Computed values

compound & symmetry & case & functional & remark & calculated minimum vertical band gap [eV] & experimental value \\
\hline
rhombohedral NaInO₂ & R-3m & at 10 gigapascals & GGA-PBE & - & 2.415 & NaInO2 (rhombohedral delafossite, R-3m) at ambient pressure: band gap 3.9 eV (powder, diffuse reflectance spectroscopy) \\
monoclinic LaYSc₂O₆ & Cm & - & TPSS & - & 3.591 & - \\
HfZrO4 & P-4m2 & -0.8% uniaxial strain along [001] & HSE06@PBE & - & 6.333 & - \\
BiGaSeTe2 & - & sheet & r²SCAN & - & 1.374 & - \\
trigonal GeBi₃SbTe₇ & P3m1 & at 4 gigapascals & HSE & doubtful: the step to a band edge, which was taken from another method's bands, may not hold here & 0.393 & - \\
t-Se & - & - & HSE & - & 1.146 & smallest direct gap 1.95 eV (at an unstated temperature) \\
orthorhombic GaB₅N₅P & Amm2 & - & PBE+D3 & - & 1.299 & - \\
rhombohedral Cs₆OBr₄ & R-3c & biaxially strained by +1.6% in the (0001) plane & HSE06+D3(BJ) & - & 2.846 & - \\
monoclinic Y₂Ga₃AlN₆ & Cm & - & HSE & - & 2.897 & - \\
AlAs & F-43m & on the lattice of AlP & GGA-PBE & - & 2.742 & unstrained AlAs (zincblende, F-43m): smallest direct gap 3.0 eV \\
Hf₃Se₅S & - & two-dimensional structure & HSE06@PBE & - & 2.458 & - \\
tetragonal ordered Hf₀.₇₅Ti₀.₂₅O₂ & P-4m2 & - & GW (G0W0@PBE) & - & 3.934 & - \\